Simulation summary

Compound, Space group, System, Functional, Remark, Result, lab value
CsGeO6Cl, P312, "ε_[11-20] = +1.6%, uniaxial", optB88-vdW, -, conduction-band effective mass 0.65 m0, -
thortveitite-type indium disilicate, -, (010)-plane biaxial strain: -1.5%, hybrid DFT (HSE06), -, d_max from Si to its first coordination shell 1.632 angstrom; out-of-plane strain ε⊥ for the (010) orientation 1.626 %, -
Hf6NO, P-3, (0001)-plane biaxial strain: +2%, DFT (r2SCAN), -, cell volume per atom 17.7 A^3/atom, -
2H-tungsten diselenide, P63/mmc, "+2.25% shear, axes [11-20] and [1-100]", hybrid DFT (HSE06), -, calculated E_gap 1.51 eV, "unstrained WSe2 (2H, P63/mmc): band gap 1.2 eV (bulk, indirect)"
Ga2Al4AsSb5, P3m1, -, DFT (PBEsol), doubtful: the gap is so narrow that the bands may be inverted, reciprocal of the direction-averaged inverse hole effective mass 0.091 m0, -
Hf3TiO8, R-3m, at 8 GPa, DFT (PBEsol), -, conduction-band effective mass 2.13 m0, -
chalcopyrite copper aluminum ditelluride, -, "(001)-plane biaxial strain: +3%, cell clamped out of plane", DFT (PBEsol), -, reciprocal of the direction-averaged inverse hole effective mass 0.209 m0; strain energy per atom 17.27 meV per atom; mean in-plane stress (negative in compression) 3.267 GPa, -
Cd3Sn2Se2Te3, C2/m, "(001)-plane biaxial strain: +1.5%, cell clamped out of plane", DFT (r2SCAN), -, calculated E_gap 0.00 eV, -
Sc3Hf3MnTeSe, P-6, non-spin-polarized, DFT (r2SCAN), -, density of states within about 0.4 eV of the Fermi energy 0.926 states/eV per atom, -
Pb7Bi2, P-31m, (0001)-plane biaxial strain: -1.6%, r²SCAN+SOC, "doubtful: the k-mesh, or the interpolation on it, may be too coarse", density of states within about 0.2 eV of the Fermi energy 0.656 states/eV per atom; strain energy per atom 3.127 meV per atom; mean in-plane stress (negative in compression) -0.853 GPa, -
TaMn2Ga, P4/mmm, -, r²SCAN+SOC, -, net magnetization 0.85 μB per atom, -
Pb4Si3, R3m, -, hybrid DFT (HSE06), -, calculated E_gap 0.00 eV, -
Zr2WTi2C5, R-3m, -, hybrid DFT (HSE06), -, formation enthalpy -0.77 eV atom⁻¹, -
δ-Pd2Al3, P-3m1, +2% uniaxial strain along [1-100], hybrid DFT (HSE06), -, calculated E_gap 0.00 eV, -
LiCuAg3Zn4, Imm2, (010)-plane biaxial strain: +1.5%, PET-OMat-S (machine-learned potential), -, strain energy per atom 2.685 meV per atom; mean in-plane stress (negative in compression) 1.856 GPa, -
B2 lead telluride, -, at 4.5 gigapascals, DFT (r2SCAN), -, cell volume per atom 29.0 A^3/atom, PbTe (Fm-3m) at ambient pressure: volume 33.73 Å³/atom (diffraction)